Calculated properties

wurtzite GaN [P6₃mc, hexagonal] by DFT (PBE) → volume 11.8 Å³/atom; vs experiment: volume = 11.52 Å³/atom (diffraction)
TaIrBe [Pnma] by DFT (PBE) → net magnetic moment 0.00 μB/atom
Ba₂TeF₂ [I4/mmm, tetragonal] by r2SCANh → calculated band gap 3.24 eV
YMnCo [Imma, orthorhombic] by DFT (r2SCAN) → density 6.57 g/cm³, cohesive energy 4.10 eV/atom, states at Fermi level 0.66 per eV per atom